Task: estimate the HSE06 hybrid DFT result for the (110) surface of DyAsO4 [I41/amd] (5.0 Å film) (remark: doubtful).
Answer: theoretical band gap 5.28 eV

Task: estimate the HSEsol result for a (110)-oriented surface of BaCa₃Se₄ [P4/mmm] (15.3 Å slab).
Answer: theoretical band gap 2.85 eV

Task: estimate the optB88-vdW result for a (100)-oriented surface of HfMoN [P4/nmm] (9.5 Å slab).
Answer: theoretical band gap 0.00 eV

As measured, bulk Li2TeS3 (P21/c) has a band gap of 1.95 eV (powder, diffuse reflectance).
Task: estimate the sX-LDA result for a (001)-oriented surface of Li₂TeS₃ [P2₁/c] (7.7 Å slab).
Answer: theoretical band gap 1.59 eV

Q: What does HSE06 hybrid DFT give for FeCo₅Ni₂ [I4/mmm]?
A: The theoretical band gap is 0.00 eV.

Task: estimate the HSE06 hybrid DFT result for a (100)-oriented surface of Pt₂Pd₃Zn₂ [C2/m] (8.7 Å slab).
Answer: theoretical band gap 0.00 eV

Task: estimate the TPSS result for Cs5KS6 [Amm2].
Answer: theoretical band gap 1.92 eV

Measurements on Co (P63/mmc) find a band gap of 0 eV (a metal, no gap).
Q: What does HSE06 hybrid DFT give for hcp cobalt metal?
A: The theoretical band gap is 0.00 eV.